Calculated properties

Q: What does r²SCAN give for the (100) surface of La2Si3N4O3 [P-421m] (7.8 Å film)?
A: The E_vac − E_CBM is 1.88 eV.

Q: What does LDA give for a sheet of SnSSe [P21/m] (2 layers)?
A: The E_vac − E_CBM is 5.56 eV.

Task: estimate the r²SCAN result for the (001) surface of rock-salt YN [Fm-3m] (7.3 Å film).
Answer: E_vac − E_CBM 2.52 eV

Task: estimate the GGA-PBE result for a two-dimensional crystal of WMoO₆ [#6] (2 layers) (remark: doubtful).
Answer: E_vac − E_CBM 8.20 eV

Q: What does GGA-PBE give for the MgZn₃S₂Te₂(112̄0) surface [#156] (4.2 Å film)?
A: The E_vac − E_CBM is 3.01 eV.

Q: What does GGA-PBEsol give for the α-quartz SiO₂(0001) surface [#154] (9.1 Å film)?
A: The E_vac − E_CBM is 4.69 eV.
In the lab, SiO2 (amorphous) shows an electron affinity of 0.9 eV (300 K, approximate).

Q: What does BLYP give for a (001) film of Li4NH (about 10 Å thick, with Ag for the outermost Li)?
A: The E_vac − E_CBM is 3.16 eV.

Q: What does PBEsol+D3(BJ) give for the GaAlO₃(112̄0) surface [#161] (9.8 Å film)?
A: The E_vac − E_CBM is 4.83 eV.

Q: What does GGA-PBE give for the HgSiN₂(112̄0) surface [#156] (4.7 Å film) (remark: doubtful: the cells may differ in a second way, such as a distortion that only some of them made, so their differences needn't come from the stated change)?
A: The E_vac − E_CBM is 5.37 eV.

Q: What does GGA-PBEsol give for the MgCdF₄(100) surface [#65] (13.9 Å film)?
A: The E_vac − E_CBM is 5.20 eV.

Q: What does r²SCAN give for the TiSiO₄(100) surface [#12] (13.3 Å film)?
A: The E_vac − E_CBM is 4.21 eV.

Q: What does PBE0@PBE give for a two-dimensional crystal of ZnSnS₂ [#160] (1 layer) (remark: doubtful)?
A: The E_vac − E_CBM is 3.78 eV.

Task: estimate the PBE+D3(BJ) result for a two-dimensional crystal of beta-InSe (2 layers).
Answer: E_vac − E_CBM 4.60 eV
When InSe (layered, R3m) is measured, the electron affinity is 4.45 eV (few layers).

Q: What does LDA give for a two-dimensional crystal of YScCl₆ [#146] (2 layers) (remark: doubtful: the reference from which the result counts may be unsound)?
A: The E_vac − E_CBM is 4.42 eV.

Task: estimate the r²SCAN result for a neutral missing S atom (VS) (site 1 of 3) in a sheet of W₄SeS₇ (36-atom cell) (remark: doubtful).
Answer: E_vac − E_CBM 4.52 eV

Q: What does SCAN give for the (001) surface of tetragonal scheelite BiVO4 [I41/a] (11.6 Å film)?
A: The E_vac − E_CBM is 5.11 eV.

Q: What does GGA-PBE give for the β-Li₂SO₄(001) surface (7.9 Å film)?
A: The E_vac − E_CBM is 1.44 eV.

Q: What does GGA-PBE give for the InAlGa₂P₄(010) surface [#8] (4.0 Å film)?
A: The E_vac − E_CBM is 3.71 eV.

Task: estimate the PBE+D3(BJ) result for a two-dimensional crystal of GaS [#166] (3 layers).
Answer: E_vac − E_CBM 3.88 eV

Task: estimate the vdW-DF-C09 result for a two-dimensional crystal of Bi₄Sb₂Te₉.
Answer: E_vac − E_CBM 4.37 eV

Q: What does TPSS give for the cubic Li₃Sb(110) surface (9.3 Å film)?
A: The E_vac − E_CBM is 2.74 eV.
As measured, Li3Sb (hexagonal, P63/mmc) has an electron affinity of 2.9 eV (n-type photocathode).

Task: estimate the HSE06 result for the CdHg₂SeTe₂(112̄0) surface [#156] (9.2 Å film).
Answer: E_vac − E_CBM 4.08 eV

Task: estimate the GGA-PBE result for the CdHg₂Zn₃Se₆(010) surface [#8] (12.7 Å film).
Answer: E_vac − E_CBM 4.65 eV

Q: What does RPBE give for the GaNbO₄(100) surface [#12] (11.9 Å film)?
A: The E_vac − E_CBM is 4.23 eV.